Calculations on La3Cu [Pnma, No. 62] with PBEsol yield a density of states within about 0.4 eV of the Fermi level of 1.273 states/eV per atom.
As measured, unstrained TiAg (P4/mmm) has a volume of 17.17 Å³/atom (diffraction). Calculations on B11 TiAg (+0.8% uniaxial strain parallel to [110]) with HSE06 yield a volume of 17.3 Å³ per atom.
Calculations on 1T-zirconium(IV) telluride (+1.6% uniaxial strain parallel to [1-100]) with LDA yield a calculated band gap of 0.00 eV.
Experimentally, unstrained CaC2 (P-1) has a volume of 16.32 Å³/atom (diffraction). Calculations on calcium dicarbide [I4/mmm, No. 139] ((110) biaxial strain, ε = -2.4%) with PET-OMAD-S (machine-learned potential) yield a volume of 14.8 Å³ per atom.
With TM, we obtain for CaGa2AsPO7 [R3, No. 146] (remark: doubtful: it includes the strain energy of another functional's geometry) a formation energy of -1.96 eV per atom.
With MACE-MPA-0 (machine-learned potential), we obtain for MgCa [Pm-3m] a longitudinal speed of sound in a polycrystal of 5.108 km/s, a transverse speed of sound in a polycrystal of 2.976 km/s and an elastic Debye temperature of 312.2 K.
With AM05, we obtain for Ag4CuCl5 [R3m, No. 160] a hole mass (harmonic mean over directions) of 1.431 m_e.
With r2SCAN, we obtain for VGaF3 [Pm-3m, No. 221] (+2% equibiaxial strain in (001), other strain components zero) a magnetic moment of 0.00 μB per atom.
Calculations on C6H3F3 [C2/c, No. 15] with r²SCAN+D3(BJ)+SOC yield an electron effective mass of 3.04 electron masses.
With EAM (force field), we obtain for Mg2PdAl [P4/mmm] (-1.2% uniaxial strain along [100]) a volume of 18.5 Å³ per atom.
With PET-OMat-S (machine-learned potential), we obtain for CoAu4Cu5 [P3m1] (remark: without LO-TO splitting) a highest zone-center phonon of 244 cm⁻¹.
Calculations on Cu2NiSn [R3m, No. 160] with PET-OMat-S (machine-learned potential) (remark: without LO-TO splitting) yield a highest zone-center phonon of 207 cm⁻¹.